Simulation summary

barium manganite in P6_3cm, no. 185, +1% uniaxial deformation along [0001]
functional: MACE-MPA-0 (machine-learned potential)
average volume per atom: 14.7 Å^3/atom
measured: unstrained BaMnO3 (P63cm): volume = 13.46 Å³/atom (diffraction)

TaW in Cmmm
functional: DFT-PBEsol
density of states within about 0.2 eV of the Fermi energy: 0.712 states/eV per atom
mean Fermi velocity ⟨vF⟩: 6.610 10⁵ m/s

ZrTiO4 in P21
functional: DFT (LDA)
remark: doubtful
mh* (harmonic average over directions): 1.600 mₑ

pyrite-type platinum diantimonide
functional: DFT-r2SCAN
density of states within about 0.4 eV of the Fermi energy: 0.129 states/eV per atom

TiBiRu2O6 in R3, no. 146
functional: DFT-r2SCAN
Fermi-level density of states: 1.114 states/eV per atom

ordered Hf0.6Zr0.4N in R-3m, no. 166, biaxially strained by -0.5% in the (0001) plane
functional: MACE-MPA-0 (machine-learned potential)
average volume per atom: 11.8 Å^3/atom

rock-salt lanthanum bismuthide
functional: PET-OMAD-S (machine-learned potential)
average volume per atom: 35.8 Å^3/atom

TiCoPtCu in Pmmm, no. 47, with the lattice vectors of TiCoPtAl
functional: DFT-PBE
mean Fermi velocity ⟨vF⟩: 3.328 10⁵ m/s
highest spin moment of any atom: 0.000 μB

hcp Pd in P63/mmc, started as hcp
functional: DFT-PBEsol
density of states within about 0.2 eV of the Fermi energy: 2.310 states/eV per atom
mean Fermi velocity ⟨vF⟩: 2.504 10⁵ m/s
energy relative to fcc: 34.68 meV atom⁻¹

Ba2TiSnO6 in P4/mmm, no. 123, +1.5% [100] uniaxial strain, lateral dimensions fixed
functional: DFT-PBEsol
strain-induced change in total energy: 2.394 meV atom⁻¹
uniaxial stress (+ tensile, − compressive): 4.065 GPa

Zr2TiS6 in P-3m1, no. 164
functional: MACE-MPA-0 (machine-learned potential)
remark: without LO-TO splitting
highest-frequency Γ mode without LO–TO splitting: 314 cm-1

CaGaGeH in P3m1
functional: PBE+D3
average volume per atom: 17.5 Å^3/atom
measured: volume = 17.90 Å³/atom (diffraction)

ordered SnPtS3.5Se0.5 in Cm, no. 8, +3% [100] uniaxial strain, lateral dimensions fixed
functional: r²SCAN+D3(BJ)
electron effective mass: 0.59 mₑ

MgSiO3 in Ibam
functional: mBJ
mh* (harmonic average over directions): 2.946 mₑ

GaAlTe2, sheet, +1.6% biaxial strain in its plane
functional: PBEsol+SOC
remark: doubtful
IP: 5.37 eV

Ti3Sn in Fm-3m
functional: PET-OMat-S (machine-learned potential)
lowest ω_opt(Γ) (< 0 if imaginary): 158.5 cm-1